Computed values

## RuMg2Sc [P4mm]
DFT (r2SCAN) results
plasma frequency: 4.33 eV
rms Fermi velocity ⟨v_F²⟩^(1/2): 5.58 ×10⁵ m/s
ρ·λ: 15.5 ×10⁻¹⁶ Ω m²
ωp,min: 4.22 eV
largest principal plasma frequency: 4.55 eV
ρλ along the most favorable axis: 14.6 ×10⁻¹⁶ Ω m²

## Tl2Pd5Li [I4/mmm]
DFT (r2SCAN) results
Li–Pd nearest-neighbor distance: 2.82 Å
first-neighbor distance r(Pd–Pd): 2.82 Å
Pd–Tl nearest-neighbor distance: 2.82 Å

## ordered Na0.5Li0.5AlTe2 [I-4]
r2SCAN+rVV10 shifted to the HSE06 gap results
n(0): 2.35
electronic contribution to the dielectric constant: 5.54
n at 589 nm: 2.51
long-wavelength birefringence: 0.026
Δn(589 nm): 0.017
νd: 11

## CoNbB2 [Pnma]
DFT (r2SCAN) results
mean atomic volume: 9.6 Å³ per atom
measured: volume = 9.72 Å³/atom (diffraction)

## MnGeBr4 [C2/m]
r2SCAN+U+rVV10 results
theoretical E_gap: 2.93 eV

## NpFr3F7 [Cm]
hybrid DFT (HSE06) results
theoretical E_gap: 4.26 eV

## NpU2K2S6 [C2/m]
r2SCAN+rVV10 results
U–S nearest-neighbor distance: 2.75 Å
Np–S nearest-neighbor distance: 2.80 Å
K–S nearest-neighbor distance: 3.20 Å

## Zn5AuAg2 [I4/mmm]
DFT (r2SCAN) results
N(EF) including spin-orbit coupling: 0.23 per eV per atom